DFT (PBEsol) gives CsGeI₂Br in Pmmm an a of 4.336 Å, a cell length b of 5.416 Å, a unit cell dimension c of 7.972 Å, a calculated density of 4.783 g cm⁻³, an average distance from each atom to its closest neighbor of 3.075 Å and a shortest Cs–X distance (X in the first shell) of 3.961 Å.

DFT (PBEsol) predicts that GeSi₅ in I-4m2 (biaxial ε_∥ = -0.5%, (110) plane) has an a of 3.874 Å, a unit cell dimension c of 16.34 Å, a calculated density of 2.887 g cm⁻³, an average distance from each atom to its closest neighbor of 2.361 Å, a shortest Ge–X distance (X in the first shell) of 2.390 Å and a longest Ge–X distance (X = first-shell neighbor) of 2.390 Å.

DFT (PBE) gives NbIrGe in Pnma (biaxial ε_∥ = +0.75%, (001) plane) an a of 6.550 Å, a cell length b of 3.952 Å, a unit cell dimension c of 7.416 Å, a calculated density of 12.38 g cm⁻³, an average distance from each atom to its closest neighbor of 2.550 Å and a shortest Ge–X distance (X in the first shell) of 2.469 Å. As measured, NbIrGe (Pnma) has a = 6.455, b = 3.892, c = 7.411 Å (diffraction, on the paper's own axes).

DFT (PBE) predicts that NbFeP in Pnma has an a of 6.155 Å, a cell length b of 3.598 Å and a unit cell dimension c of 6.966 Å.

DFT (PBE) predicts that HfNbCN in R3m (-1.5% [0001] uniaxial strain) has an a of 3.207 Å, a unit cell dimension c of 15.51 Å, a calculated density of 10.73 g cm⁻³, an average distance from each atom to its closest neighbor of 2.242 Å, a shortest N–X distance (X in the first shell) of 2.273 Å and a longest N–X distance (X = first-shell neighbor) of 2.281 Å.

PBE+D3(BJ) predicts that InGa₃Se₂S₂ in P3m1 has an a of 3.747 Å, a unit cell dimension c of 15.91 Å, a calculated density of 4.688 g cm⁻³, an average distance from each atom to its closest neighbor of 2.452 Å, a shortest S–X distance (X in the first shell) of 2.392 Å and a longest S–X distance (X = first-shell neighbor) of 2.505 Å.

DFT (PBEsol) predicts that Ti₃VO₈ in Cm (biaxial ε_∥ = +2%, (001) plane) has an a of 12.33 Å, a cell length b of 3.788 Å, a unit cell dimension c of 6.416 Å, a calculated density of 3.744 g cm⁻³, an average distance from each atom to its closest neighbor of 1.851 Å and a shortest V–X distance (X in the first shell) of 1.795 Å.

DFT (PBEsol) predicts that ordered Hf₀.₅Ti₀.₅N in P3m1 (+1% [1-100] uniaxial strain) has an a of 3.116 Å, a unit cell dimension c of 14.95 Å, a calculated density of 10.14 g cm⁻³, an average distance from each atom to its closest neighbor of 2.167 Å, a shortest N–X distance (X in the first shell) of 2.124 Å and a longest N–X distance (X = first-shell neighbor) of 2.241 Å.

DFT (PBE) predicts that SrSnO₃ in Imma (biaxial ε_∥ = -0.75%, (001) plane) has an a of 5.735 Å, a cell length b of 8.077 Å, a unit cell dimension c of 5.851 Å, a calculated density of 6.233 g cm⁻³, an average distance from each atom to its closest neighbor of 2.161 Å and a shortest Sn–X distance (X in the first shell) of 2.072 Å. When unstrained SrSnO3 (perovskite, Pnma) is measured, the density is 6.434 g/cm³ (from unit-cell volume).

DFT (PBE) predicts that ZrWO₅ in I4mm (P = 6 GPa) has an a of 5.321 Å, a unit cell dimension c of 9.381 Å, a calculated density of 4.439 g cm⁻³, an average distance from each atom to its closest neighbor of 1.860 Å and a ⟨d_NN⟩ (Zr site, 5-fold coordination) of 2.005 Å.

DFT (PBE) gives InCu₃O₂ in P2 (biaxial ε_∥ = +3.6%, (001) plane) an a of 4.855 Å, a cell length b of 4.543 Å, a unit cell dimension c of 9.071 Å, a calculated density of 5.730 g cm⁻³, an average distance from each atom to its closest neighbor of 1.950 Å and a shortest O–X distance (X in the first shell) of 1.845 Å.

DFT (PBE) gives In₂Ga₃AlN₆ in Pm an a of 5.735 Å, a cell length b of 3.312 Å, a unit cell dimension c of 8.191 Å, a calculated density of 5.870 g cm⁻³, an average distance from each atom to its closest neighbor of 1.978 Å and an angle between the a and c axes of the conventional cell of 90.03 °.

DFT (PBEsol) gives NbVO₅ in Cm (biaxial ε_∥ = -1.2%, (001) plane) an a of 12.15 Å, a cell length b of 3.657 Å, a unit cell dimension c of 4.029 Å, a calculated density of 4.153 g cm⁻³, an average distance from each atom to its closest neighbor of 1.761 Å and a shortest Nb–X distance (X in the first shell) of 1.774 Å.

r2SCAN meta-GGA predicts that ordered Cd₀.₃₇₅Zn₀.₆₂₅S in P3m1 has an a of 3.919 Å, a unit cell dimension c of 26.06 Å, a calculated density of 4.411 g cm⁻³, an average distance from each atom to its closest neighbor of 2.386 Å, a shortest Zn–X distance (X in the first shell) of 2.324 Å and a longest Zn–X distance (X = first-shell neighbor) of 2.380 Å.

PBE+U predicts that SrFe2P4O14 in P-1 has an a of 4.878 Å, a cell length b of 7.175 Å and a unit cell dimension c of 8.005 Å. In the lab, SrFe2P4O14 (P-1) shows a = 4.795, b = 7.108, c = 7.83 Å (diffraction, on the paper's own axes).

DFT (PBEsol) predicts that Ge₂Si in P3m1 (-1.5% [11-20] uniaxial strain) has an a of 3.958 Å, a unit cell dimension c of 19.41 Å, a calculated density of 4.414 g cm⁻³, an average distance from each atom to its closest neighbor of 2.405 Å, a shortest Si–X distance (X in the first shell) of 2.386 Å and a longest Si–X distance (X = first-shell neighbor) of 2.418 Å.